DFT results

When ordered Hf$_{0.25}$Ti$_{0.75}$O$_2$ (space group R-3m, No. 166) is calculated with DSH, the theoretical smallest direct gap is 3.731 eV.
When pyrite TiO$_2$ is calculated with evGW@r2SCAN, the theoretical smallest direct gap is 3.362 eV and the median energy of the optical transitions is 6.170 eV. In experiments on TiO2 (anatase, I41/amd), the smallest direct gap is 3.98 eV (experiment quoted from earlier work).
When Mg$_3$Sn$_4$GeO$_8$ (space group Pm, No. 6) (at 3 GPa) is calculated with r2SCAN0, the theoretical smallest direct gap is 2.012 eV.
When Zn$_6$Te$_5$Se (space group I222, No. 23) is calculated with HSE06, the theoretical smallest direct gap is 1.327 eV.
When C$_2$H$_4$N$_2$S$_2$ (space group P2$_1$/c, No. 14) is calculated with HSE06+D3(BJ), the theoretical smallest direct gap is 3.120 eV.
When ilmenite-type ZnSnO$_3$ (space group R-3, No. 148) (+0.5% uniaxial strain along [0001]) is calculated with GLLB-SC, the theoretical smallest direct gap is 3.479 eV. As measured, unstrained ZnSnO3 (R-3) has an optical gap of 3.7 eV (at an unstated temperature, by optical absorption).
When TaVP$_2$O$_{10}$ (space group P4mm, No. 99) (at 4 GPa) is calculated with DD-RSH-CAM, the theoretical smallest direct gap is 4.617 eV and the median energy of the optical transitions is 10.43 eV.
We ran HSE06 on BSiSbN4 (space group R3) and found that its theoretical smallest direct gap is 4.291 eV.
When PtI$_2$Br (space group C2/c, No. 15) (+1% biaxial strain in the (001) plane) is calculated with r2SCAN0, the theoretical smallest direct gap is 1.849 eV.
When ordered Mg$_{0.2}$Cd$_{0.4}$Hg$_{0.4}$Se (space group I-4m2, No. 119) (+1.6% biaxial strain in the (001) plane, other dimensions held) is calculated with HSE06, the theoretical smallest direct gap is 0.914 eV, the energy relative to the unstrained cell is 4.274 meV/atom and the mean in-plane stress, positive in tension is 1.602 GPa.
We ran CAM-B3LYP on Sn2PtS3Se3 (space group P3m1) (at 3 GPa) and found that its theoretical smallest direct gap is 4.324 eV.
When PbZn$_2$STe$_2$ (space group Imm2, No. 44) is calculated with HSE06, the theoretical smallest direct gap is 1.938 eV.